The point defect Ge_Ga (next to 4 As) in ordered In₀.₅Ga₀.₅P₀.₅As₀.₅ (No. 156) (1/9 substitution) was studied in MACE-MPA-0 (machine-learned potential), where its ΔE_sub equals 1.0 eV.

A (100) slab of IrRe₃ (No. 139) (film 5.8 angstroms in thickness) was studied in r2SCAN+rVV10, where its DOS within ~0.2 eV of EF equals 1.236 states/eV per atom.

Within LDA, a (010) slab of ordered Zr₀.₅Ti₀.₅Si₂ (No. 38) (film 5.4 angstroms in thickness) (remark: doubtful: it includes the strain energy of another functional's geometry) is found to have a surface energy σ of 2.4 J/m².

Within PET-MAD-S 1.6 (machine-learned potential), a (101̄1) slab of Al₂Mg (No. 164) (film 5.1 angstroms in thickness) is found to have a surface energy σ of 0.7 J/m².

θ-Al₂O₃ (No. 12) was studied in HSE06@PBE, where its theoretical band gap Eg equals 6.2 eV. Experimentally, Al2O3 (C2/m) has a band gap of 7.4 eV (θ).

Within r2SCAN+D3(BJ), Sn substituting for Ga (site 2 of 2) in In2GaSe3 (P1) (1 in 6) is found to have an a-axis lattice constant of 6.837 Å, a lattice parameter b of 6.836 Å, a lattice parameter c of 8.688 Å, a mean dopant–neighbour distance over the 4 closest atoms of 2.730 Å and a lattice volume change on a per-atom basis of 1.350 %.

Within r²SCAN, Al₂Mg₅ (No. 12) is found to have a theoretical band gap Eg of 0.0 eV.

The (110) surface of Fe2CoNi (P4/mmm) (4.1 Å film) was studied in AM05 (remark: doubtful: the cells may differ in a second way, such as a distortion that only some of them made, so their differences needn't come from the stated change), where its net magnetization equals 2.0 μ_B/atom.

Within LDA, AlGa₅Sb₆ (No. 6) is found to have a calculated density of 5.480 g cm⁻³, a ⟨dNN⟩ of 2.622 Å, an a-axis lattice constant of 7.417 Å, a lattice parameter b of 4.306 Å, a lattice parameter c of 10.49 Å and a ∠(a, c) of the conventional cell of 90.16 °.

Within r²SCAN, a (112̄0) slab of AuYGe (No. 186) (film 8.9 angstroms in thickness) (remark: doubtful: it includes the strain energy of another functional's geometry) is found to have a surface energy σ of 1.4 J/m².

Within HSEsol, a 2D sheet of InS (No. 187) (2 layers thick) is found to have a theoretical band gap Eg of 2.2 eV. In the lab, bulk InS (orthorhombic, Pnnm) shows a band gap of 2.07 eV (4.2 K).

A (111) slab of NiSi₂ (No. 225) (film 12.4 angstroms in thickness) was studied in PBEsol, where its ⟨dNN⟩ equals 2.315 Å, its distance between the top and bottom atomic planes of the slab equals 10.68 Å and its shortest interatomic contact equals 2.297 Å.

A (010) slab of ordered Mg₀.₅Zn₀.₅O (No. 8) (film 4.9 angstroms in thickness) was studied in PBEsol, where its valence band maximum below the vacuum level equals 5.7 eV.

Within LDA, Nb3Mo3Al2C4 (P-3m1) is found to have a DOS within ~0.4 eV of EF of 0.493 states/eV per atom.

Within HSE06, BN (P-6m2) is found to have a theoretical maximum bandgap in the neighbourhood of the Fermi energy of 5.653 eV and a theoretical HOMO-LUMO gap of 5.653 eV. Experiment gives BN (P-6m2) an optical gap of 6.04 eV (deep-UV cryogenic micro-photoluminescence of the exciton).

Ag₆AsNO₈ (No. 195) was studied in PBE+D3 (remark: doubtful), where its DOS within ~0.4 eV of EF equals 0.094 states/eV per atom.

ZrAs₂S₆ (No. 84) was studied in r²SCAN, where its highest Γ-point phonon frequency of the simulation cell equals 469.8 cm⁻¹.

A (110) slab of BC₂N (No. 17) (film 12.8 angstroms in thickness) was studied in PBEsol, where its surface energy σ equals 3.4 J/m².

Within PBEsol, the point defect V_Ge (q = 0) in MnP-type PdGe (No. 62) (periodic cell with 32 atoms) is found to have a DOS within ~0.4 eV of EF of 0.296 states/eV per atom.

Within PBE, a (100) slab of NiCo₃Pd₂O₆ (No. 12) (film 14.2 angstroms in thickness) is found to have a surface energy σ of 1.0 J/m².

The point defect Zn_Cu in CuIrBeLi (No. 216) (1/8 substitution) was studied in PET-OMAD-S (machine-learned potential), where its ΔE_sub equals -0.2 eV.

Within PBE, TiO (No. 189) is found to have a DOS within ~0.4 eV of EF of 0.204 states/eV per atom.

Within r2SCAN+rVV10, a 2D sheet of SnPbO₂ (No. 119) (1 monolayer) is found to have a theoretical band gap Eg of 2.8 eV.

A (010) slab of ordered Ta₀.₅Nb₀.₅ (No. 65) (film 9.3 angstroms in thickness) was studied in AM05, where its work function Φ equals 4.2 eV.